Computed values

Al2LiPt (No. 225)
functional: DFT-LDA
DOS within ~0.2 eV of E_F: 0.236 states/eV per atom
mean Fermi velocity ⟨v_F⟩: 10.07 10⁵ m/s

lithium phosphate (No. 121)
functional: HSE06 hybrid DFT
remark: without LO-TO splitting
ω_max(Γ): 1027 1/cm
lab value: Li3PO4 (Pnma): highest zone-centre phonon 1153 cm⁻¹ (powder, infrared absorption)

C2InSiV4 (No. 187)
functional: HSE06 hybrid DFT
ΔE_f: -0.56 eV/atom

Cu3Au-type Ni3Pt, under biaxial strain of -2% in the (110) plane
functional: MGGAC
net magnetic moment μ: 0.71 μ_B/atom
lab value: unstrained Ni3Pt (Cu3Au type (L1_2), ordered, Pm-3m): saturation moment per atom 0.38 μB (annealed, ordered; extrapolated to 0 K)

MoPt2-type CrNi2 (No. 71)
functional: OFR2
DOS within ~0.2 eV of E_F: 0.932 states/eV per atom
mean Fermi velocity ⟨v_F⟩: 2.848 10⁵ m/s

AlBiCl6 (P312)
functional: r²SCAN+D3(BJ)
ΔE_f: -1.49 eV/atom

Ti5VAu2 (P-4m2)
functional: r2SCAN meta-GGA
DOS within ~0.2 eV of E_F: 0.765 states/eV per atom

Rb3AgTe (P63/m)
functional: revTPSS
remark: doubtful
DOS within ~0.2 eV of E_F: 0.439 states/eV per atom

CuRbTe (No. 187)
functional: DFT (PBEsol)
Debye temperature from elastic wave velocities: 207.4 K

Nb3VW2 (No. 156)
functional: PET-MAD-S 1.6 (machine-learned potential)
B_0: 160 GPa

Cd3MgSe6Zn2 (No. 156)
functional: DFT (PBEsol)
elastic stiffness constant C13: 37.94 GPa
elastic stiffness constant C33: 95.64 GPa
elastic stiffness constant C44: 14.52 GPa
Voigt-Reuss-Hill Poisson ratio ν_VRH: 0.355
longitudinal sound speed in the polycrystalline material: 3.853 km/s
transverse acoustic velocity v_T in polycrystalline form: 1.829 km/s

Na2NbO4Tl (No. 121)
functional: AM05
hole effective mass (harmonic mean over directions): 2.780 m_e

ScVF6 (Fm-3m)
functional: OFR2
DOS within ~0.4 eV of E_F: 0.493 states/eV per atom
electron spin polarization in an energy window around E_F: 100 %
largest local spin magnetic moment μ_spin: 1.837 μB

AlNiO3 (No. 148)
functional: DFT (PBEsol)
lowest ω_opt(Γ) (< 0 if imaginary): 254.6 1/cm

B2 CoGa
functional: PET-OMAD-S (machine-learned potential)
B_0: 181 GPa

Sr2CuInO3S (P4/nmm), +1.6% biaxial strain in the (001) plane, other dimensions held
functional: DFT (PBEsol)
strain energy: 5.866 meV per atom
mean in-plane stress (negative in compression): 3.551 GPa